At the HSE level, Ag4TeSe2 [P1] (remark: doubtful) shows a computed smallest direct gap of 0.902 eV. In the lab, ZnTe (P63mc) shows a band gap of 2.3 eV (nanostructure, micro-photoluminescence of single nanowires at room temperature). In the lab, unstrained ZnTe (F-43m) shows a hole mass of 0.6 m_e (300 K). According to HSE, hexagonal ZnTe [P63mc] (+2% axial strain along [11-20] at fixed cross-section) has a computed smallest direct gap of 2.056 eV, a hole mass (harmonic mean over directions) of 0.313 m_e, an energy relative to the unstrained cell of 2.287 meV/atom and a uniaxial stress, positive in tension of 1.551 GPa. According to r2SCAN0, C6H8N2O2 [P21/c] (biaxial ε_∥ = -2%, (010) plane) has a computed smallest direct gap of 4.145 eV. At the HSEsol level, ZnSc2SnN4 [Pm] shows a computed smallest direct gap of 1.990 eV. At the TPSSh level, C10H6Se2 [P-1] shows a computed smallest direct gap of 3.124 eV. When unstrained SiO2 (P42/mnm) is measured, the optical gap is 8.75 eV (single crystal, 290 K, optical absorption threshold). At the GLLB-SC level, beta-cristobalite SiO2 [I-42d] (+2.25% shear strain between [100] and [001]) shows a computed smallest direct gap of 10.27 eV. At the HISS level, C2N2O6S2 [C2/c] (at 3 gigapascals) shows a computed smallest direct gap of 6.048 eV. As measured, In0.75Ga0.25P (P63mc) has a band gap of 1.6 eV (nanostructure, 10 K, photoluminescence assigned to band-to-band emission). At the r²SCAN level, In3GaP4 [Amm2] (biaxial ε_∥ = +0.75%, (001) plane) shows a computed smallest direct gap of 0.944 eV. According to r2SCAN0, MgPbSn2Se4 [P2/m] (applied [100]–[010] shear of +1.8%) has a computed smallest direct gap of 0.296 eV. According to HSE06+D3(BJ), C13H12N2O2 [P-1] (at 1 gigapascals) (remark: doubtful: the cell isn't fully relaxed) has a computed smallest direct gap of 3.641 eV. According to evGW0@r2SCAN, Y3NbO7 [Cmcm] (biaxial ε_∥ = +2.4%, (001) plane) has a computed smallest direct gap of 5.240 eV. According to r²SCAN, CsPbBr3 [P4/mbm] (+1.2% biaxial strain in the (001) plane) has a computed smallest direct gap of 2.283 eV. Experimentally, unstrained Al2O3 (R-3c) has a band gap of 8.8 eV. According to M06, theta-Al2O3 ([100] axis strained uniaxially by +3.6%) has a computed smallest direct gap of 7.661 eV. According to HSE, SnGe7SeTe7 [Cm] has a computed smallest direct gap of 0.464 eV. According to RS-DDH, Rb2TeCl4Br2 [I4/mmm] (+0.8% uniaxial strain along [110]) has a computed smallest direct gap of 4.235 eV. According to DD-RSH-CAM, Cs4Au2SbP [Amm2] has a computed smallest direct gap of 1.945 eV. At the r2SCANh level, In4Ga2P5As [P3m1] ([1-100] axis strained uniaxially by +4.5%) shows a computed smallest direct gap of 0.737 eV. According to GGA-PBEsol, Cu3AgGa2Al2Te8 [C2] (under biaxial strain of +1.6% in the (001) plane, other dimensions fixed) (remark: doubtful: the gap is so narrow that the bands may be crossed or inverted) has a computed smallest direct gap of 0.038 eV. According to DSH, C14H8ClNO2 [P212121] (at 1.5 gigapascals) has a computed smallest direct gap of 3.808 eV. At the GW (G0W0 from HSE06) level, C4H9PO4Se [Pc] (at 4 gigapascals) shows a computed smallest direct gap of 7.063 eV. At the HISS level, CdPbO2 [Pmm2] (at 8 gigapascals) shows a computed smallest direct gap of 2.768 eV. At the mBJ level, AuRhO2 [R-3m] (+5.4% shear strain between [1-100] and [0001]) (remark: doubtful) shows a computed smallest direct gap of 1.867 eV. According to HSE, AgSc3As2Te2 [P-4m2] has a computed smallest direct gap of 1.742 eV. At the HSE06+D3 level, AlGaTe2 [Cm] (under biaxial strain of +3% in the (001) plane, other dimensions fixed) shows a computed smallest direct gap of 1.229 eV, a hole mass (harmonic mean over directions) of 0.364 m_e, an energy relative to the unstrained cell of 14.27 meV/atom and a mean in-plane stress, positive in tension of 2.343 GPa.